Calculated properties

1. LiVF3 (space group R-3), -4.5% biaxial strain in the (0001) plane, other dimensions held: revTPSS largest spin moment on one atom 2.162 μB
2. SrMnAs$_{2}$O$_{7}$ (space group #2): PBE+U largest spin moment on one atom 4.640 μB
3. RbFeW$_{2}$O$_{8}$ (space group #164): DFT-r2SCAN largest spin moment on one atom 4.200 μB
4. LaCeBr6 (space group P-6), +2% uniaxial strain along [11-20]: PBE+D3(BJ)+U largest spin moment on one atom 0.990 μB
5. ordered MnSe$_{0.75}$Te$_{0.25}$ (space group #25), ε = -3.6% along [100], all other strain components zero: DFT (LDA) largest spin moment on one atom 3.797 μB
6. Pb$_{2}$MnHgO$_{4}$ (space group #123), at 7.5 gigapascals: mBJ largest spin moment on one atom 2.492 μB
7. ScNiSb (space group #216), at the lattice parameters of YNiSb: DFT-PBEsol largest spin moment on one atom 0.000 μB
8. V$_{3}$SiO$_{8}$ (space group #23): PBE+U largest spin moment on one atom 1.170 μB
9. manganese telluride (MnTe) (space group #119), at 6 gigapascals: DFT-PBEsol largest spin moment on one atom 3.790 μB [experimental value: MnTe (hexagonal NiAs type, P63/mmc) at ambient pressure: ordered moment 4.8 μB (for Mn, neutron diffraction)]
10. Ba$_{2}$MnO$_{3}$F (space group #129): DFT-r2SCAN largest spin moment on one atom 3.730 μB
11. InCrV$_{2}$O$_{8}$ (space group #12), biaxially strained by -1% in the (001) plane: DFT-PBE largest spin moment on one atom 2.834 μB
12. Ni$_{9}$Al$_{2}$Ge (space group #164): DFT-PBEsol largest spin moment on one atom 0.161 μB
13. Na$_{2}$Li$_{3}$MnO$_{4}$ (space group #41): DFT-r2SCAN largest spin moment on one atom 3.580 μB
14. Ba$_{2}$Mn$_{2}$OSe$_{2}$F$_{2}$ (space group #139), FM: HSEsol largest spin moment on one atom 4.497 μB
15. Bi$_{2}$FeAlO$_{6}$ (space group #38): DFT-PBE (remark: not the ground state) largest spin moment on one atom 3.219 μB
16. Mn$_{3}$ZnF$_{8}$ (space group #111), -1.2% [001] uniaxial strain: DFT-PBEsol largest spin moment on one atom 4.467 μB, energy relative to the unstrained cell 0.858 meV/atom, uniaxial stress, positive in tension -1.588 GPa